Computed values

When In6KAs5Te2 (space group P-4m2, tetragonal) is calculated with HSE, the calculated min. direct gap is 0.58 eV and the calculated band gap including spin-orbit coupling is 0.48 eV.
We ran HSE on InAsS4 (space group I-4, tetragonal) and found that its calculated min. direct gap is 3.31 eV.
We ran HSE on ScBiO4 (space group P2/c, monoclinic) and found that its calculated min. direct gap is 2.82 eV, its calculated band gap including spin-orbit coupling is 2.83 eV, its calculated density is 7.04 g/cm3 and its formation energy ΔEcp relative to the most competing phases is 54 meV per atom.
When TcB3O8 (space group P212121) is calculated with HSE, the calculated min. direct gap is 3.96 eV.
When AlCu3LiSbO6 (space group C2, monoclinic) is calculated with HSE, the calculated min. direct gap is 2.49 eV and the calculated band gap including spin-orbit coupling is 2.49 eV.
When Sn2Gd2O7 (space group Fd-3m, cubic) is calculated with HSE, the calculated min. direct gap is 4.53 eV. Measurements on it find a band gap of 4.9 eV (experimental value quoted from Pei et al.).
We ran HSE on HfMoO5 (space group Pnma) and found that its calculated min. direct gap is 3.81 eV.
When WNa6N4 (space group P42/nmc, tetragonal) is calculated with HSE, the calculated min. direct gap is 2.42 eV and the calculated band gap including spin-orbit coupling is 2.42 eV.
We ran HSE on ZnAl2O4 spinel (space group Fd-3m) and found that its calculated min. direct gap is 6.05 eV.
When Cs3SbO4 (space group Pnma, orthorhombic) is calculated with HSE, the calculated min. direct gap is 4.57 eV.
When SnBaS2 (space group P21/c, monoclinic) is calculated with HSE, the calculated min. direct gap is 2.44 eV. Experiment gives SnBaS2 (P21/c) a band gap of 2.4 eV (monoclinic).
We ran r²SCAN on Cu3PSe2S2 (space group Pmn21, orthorhombic) and found that its calculated min. direct gap is 0.92 eV.
When NaErPd6O8 (space group Pm-3) is calculated with HSE (remark: 4f levels left out), the calculated min. direct gap is 0.50 eV.
When GaB2N3 (space group Cmc21, orthorhombic) is calculated with HSE, the calculated min. direct gap is 5.58 eV and the calculated density is 4.93 g/cm3.
We ran HSE on Lu2Pt2O7 (space group Fd-3m) and found that its calculated min. direct gap is 3.84 eV.
When ZnMgPN3 (space group Cc, monoclinic) is calculated with HSE, the calculated min. direct gap is 5.59 eV.
We ran HSE on HfBa2S5 (space group P2, monoclinic) and found that its calculated min. direct gap is 1.10 eV.
We ran HSE on Tb4Ba3O9 (space group R32, rhombohedral) (remark: 4f levels left out) and found that its calculated min. direct gap is 4.69 eV.
When AlInN2 (space group P1, triclinic) is calculated with HSE, the calculated min. direct gap is 2.54 eV and the calculated band gap including spin-orbit coupling is 2.54 eV. Experimentally, Al0.5In0.5N (alloy, wurtzite, P63mc) has an optical gap of 2.56 eV (film, sputtered on sapphire, degenerate n-type 10^20-10^21 cm-3, Burstein-Moss shifted).
When TaInSrBaO6 (space group R3, rhombohedral) is calculated with HSE, the calculated min. direct gap is 6.06 eV.
We ran HSE on KTmZrSe4 (space group P21/c) (remark: 4f levels left out) and found that its calculated min. direct gap is 1.87 eV.
When Mo3Gd2O12 (space group P213, cubic) is calculated with HSE, the calculated min. direct gap is 5.62 eV.
When TaBi2AgTe2O10 (space group P-1, triclinic) is calculated with HSE, the calculated min. direct gap is 3.97 eV, the calculated band gap including spin-orbit coupling is 3.43 eV, the calculated density is 7.35 g/cm3 and the formation energy ΔEcp relative to the most competing phases is 96 meV per atom.
We ran HSE on Hf2SnO5 (space group P21/c) and found that its calculated min. direct gap is 3.30 eV, its calculated band gap including spin-orbit coupling is 3.27 eV, its calculated density is 8.28 g/cm3 and its formation energy ΔEcp relative to the most competing phases is 30 meV per atom.